Compound	Symmetry	System	experimental value	Method	Remark	Result
orthorhombic WNb₃Si₈	#71	neutral niobium vacancy (V_Nb) (site 2 of 2), supercell size: 36 atoms, reference: pure elements	-	PET-OMat-S (machine-learned potential)	-	defect formation energy 4.7 eV
Sn₃HfTe₈	-	ultrathin sheet	-	PBEsol	-	electron work function 5.1 eV
orthorhombic WNb₂TaO₈	#35	-	-	MACE-MPA-0 (machine-learned potential)	doubtful: it relaxed to a cell whose proportions differ from the given one's by over 8%	Hill-averaged shear modulus GH 52.72 GPa; VRH Young's modulus 143.4 GPa
rock-salt lead selenide	-	(110) face, 17.6 Å thick	-	PBE	-	VBM depth below vacuum 4.7 eV
rhombohedral FePd (iron palladium)	#166	(101̄0) face, 4.7 Å thick	-	PBE	-	electron work function 4.6 eV
RbAuCl3	C2/m	-	-	r2SCAN	-	atomic volume 30 Å³/atom
rhombohedral TaTiC₂	#166	(112̄0) face, 9.3 Å thick	-	WC	-	density of states N(E) averaged over approximately EF ± 0.2 eV 0.370 states/eV per atom
tetragonal SnMnGe	#129	(100) face, 8.6 Å thick	-	WC	not the ground state; doubtful: it includes the strain energy of another functional's geometry	surface energy 0.9 J/m²
Ga2PAs	Pmn21	-	Ga2PAs (alloy, F-43m): band gap 2.0 eV (300 K)	LDA	-	calculated energy gap 1.0 eV
tetragonal EuBaO₂	#123	-	-	MACE-MPA-0 (machine-learned potential)	-	Debye temperature (elastic) 316.8 K
trigonal InScCS	#156	neutral carbon vacancy (V_C), supercell size: 36 atoms, reference: pure elements	-	PET-OMat-S (machine-learned potential)	-	defect formation energy -0.7 eV
wurtzite gallium phosphide	#186	(101̄0) face, 13.3 Å thick	GaP (cubic, F-43m): electron affinity 4 eV	r2SCAN	-	E_vac − E_CBM 3.8 eV
monoclinic As₄P₃Br₃	#8	-	-	PBE+D3(BJ)	-	a-axis length 13.08 Å; length of lattice vector b 3.617 Å; cell length c 10.59 Å; density 4.208 g/cm^3; average nearest-neighbor distance 2.506 Å; β (conventional cell) 94.94 degrees
TaWGe2Si2	Amm2	(010) surface, 4.6 Å film	-	r2SCAN	-	density of states N(E) averaged over approximately EF ± 0.2 eV 0.728 states/eV per atom
tetragonal PtAg	#123	-	-	r2SCAN	doubtful	density of states N(E) averaged over approximately EF ± 0.4 eV 0.563 states/eV per atom
monoclinic Al₃CuHf₂	#8	neutral aluminum vacancy (V_Al) (next to 2 Al and 1 Cu), 36 atoms/cell	-	PBE	-	density of states N(E) averaged over approximately EF ± 0.4 eV 0.443 states/eV per atom
tetragonal HfSi₅N₈	#82	neutral lithium interstitial (Liᵢ), supercell size: 28 atoms, reference: pure elements	-	r2SCAN	-	defect formation energy 3.2 eV
Ag4Br3Cl	Pm-3m	Zn substituting for Ag (next to 4 Br and 2 Cl), 1 in 16	-	AM05	doubtful: it includes the strain energy of another functional's geometry	ΔE_sub 0.4 eV
Nb₄C₃Si MAX phase	-	antimony substituting for silicon (Sb_Si), Sb doping level: 25%	-	LDA	-	density of states N(E) averaged over approximately EF ± 0.4 eV 0.437 states/eV per atom
monoclinic ordered In₀.₆₂₅Ga₀.₁₂₅Al₀.₂₅N	#8	germanium substituting for indium (Ge_In) (site 4 of 5), Ge doping level: 20%	-	r2SCAN	-	a-axis length 22.61 Å; length of lattice vector b 3.367 Å; cell length c 5.791 Å; average of the 4 shortest interatomic distances from the doping site 1.971 Å; relative change in volume per atom -2.323 %
zinc-blende Sn₀.₅Ge₀.₅	-	neutral germanium vacancy (V_Ge), 32 atoms/cell	-	PBE	-	mean radial displacement of the defect's first coordination shell (positive outward) -0.389 Å; maximum atomic displacement in the host lattice 0.389 Å
Ni2O3	R-3c	(0001) surface, 8.8 Å film	-	r2SCAN	-	VBM depth below vacuum 5.5 eV
cubic ordered InAs₀.₇₅P₀.₂₅	#215	-	-	GFN1-xTB (tight binding)	-	atomic volume 28 Å³/atom
GeP3	R-3m	neutral Ge vacancy, 32-atom cell	-	PBE	-	density of states N(E) averaged over approximately EF ± 0.4 eV 0.209 states/eV per atom